DFT results

Calculations on Au4 Ca4 K7 Li4 [I4/mmm, tetragonal] with r2SCAN yield a mean atomic volume of 39.3 A^3/atom. Calculations on H2 Li1 Pt1 [R-3m, rhombohedral] with r2SCAN yield a mean atomic volume of 8.6 A^3/atom. With optB86b-vdW, we obtain for Au1 P1 Si1 [R3m, rhombohedral] a mean atomic volume of 20.3 A^3/atom. Calculations on Mg2 Pt1 [I4/mcm, tetragonal] with r2SCAN yield a mean atomic volume of 18.8 A^3/atom. With r2SCAN, we obtain for cubic inverse perovskite Ca3GeO a mean atomic volume of 20.8 A^3/atom. As measured, it has a volume of 21.14 Å³/atom (diffraction). With r2SCAN, we obtain for Ca1 Sb2 Sr2 [P-3m1, trigonal] a mean atomic volume of 36.9 A^3/atom. With r2SCAN, we obtain for Ca1 Tl3 [Pm-3m, cubic] a mean atomic volume of 28.1 A^3/atom. Experiment gives it a volume of 27.54 Å³/atom (diffraction). Calculations on SnGeCl2F2 [P21] with r2SCAN+rVV10 yield a mean atomic volume of 21.5 A^3/atom.